Simulation summary

1. A15 PtMo3 in Pm-3n, #223, at 5 GPa: r²SCAN lattice parameter a 4.962 Å, D_calc 13.13 g/cm³, mean nearest-neighbour distance 2.554 Å, minimum first-shell distance around Pt 2.774 Å, longest Pt bond length in the first coordination shell 2.774 Å, relative volume change -1.695 %; vs experiment: PtMo3 (A15, Pm-3n) at ambient pressure: a = 4.989 Å
2. ZnCd6S3Te4 in R3m, #160: Stillinger-Weber (force field) elastic constant C44 23.81 GPa, Poisson's ratio (Voigt–Reuss–Hill average) 0.283, isotropic aggregate VP 3.866 km s⁻¹, isotropic aggregate VS 2.128 km s⁻¹, ΘD (elastic) 229.8 K
3. Pb4SnS2Se3 in R-3m: r²SCAN computed direct band gap 0.430 eV
4. Ni2CaAs2 in P4/nmm, #129, -4.5% biaxial strain in the (001) plane: PBEsol+DMFT largest local d moment surviving at long times in the paramagnet 0.140 μ_B, maximum instantaneous local moment of a d shell 0.999 μ_B, quasiparticle mass renormalization 1.337
5. NiRu3Zr2 in R-3m, #166: GGA-PBEsol average volume per atom 15.4 Å3/atom
6. SnHf3 in P63/mmc, #194: PET-OMat-S (machine-learned potential) average volume per atom 21.8 Å3/atom
7. GaCsSe3 in Cc, #9: HSE06 computed band gap Eg 2.84 eV; vs experiment: GaCsSe3 (P21/c): optical gap = 2.17 eV (at an unstated temperature, by diffuse reflectance, on a powder)
8. InFeO4 in I41md, #109: r²SCAN magnetization M 0.00 μB/atom
9. Co2Ta in Fd-3m, #227, spins alternating (001) planes: r²SCAN magnetization M 0.00 μB/atom
10. PdTa in R-3m, #166: SevenNet-0 (machine-learned potential) ΘD (elastic) 202.8 K
11. NiTe5 in Cmmm, #65: PET-OMat-S (machine-learned potential) (remark: without LO-TO splitting) highest-frequency Γ mode without LO–TO splitting 215 cm-1
12. Ga2Nb5TiC2 in Amm2, #38: GGA-PBEsol average volume per atom 14.4 Å3/atom
13. MgCdGe in F-43m, +0.75% uniaxial strain along [111]: HSE06 ΔE vs. the undeformed cell 0.390 meV per atom, σ (uniaxial, tension positive) 0.741 GPa
14. L11 PtCu in R-3m, -1% uniaxial strain along [11-20]: LDA D(E) averaged from about 0.2 eV below to about 0.2 eV above EF 0.405 states/eV per atom, ⟨vF⟩ 7.699 10⁵ m/s, ΔE vs. the undeformed cell 1.319 meV per atom, σ (uniaxial, tension positive) -3.127 GPa
15. Ga3Zn4AgY2 in P-4m2, #115: GGA-PBEsol (remark: without LO-TO splitting) highest-frequency Γ mode without LO–TO splitting 264 cm-1
16. TaHf2S2Se4 in Cm, #8: r²SCAN+D3(BJ) D(E) averaged from about 0.2 eV below to about 0.2 eV above EF 0.304 states/eV per atom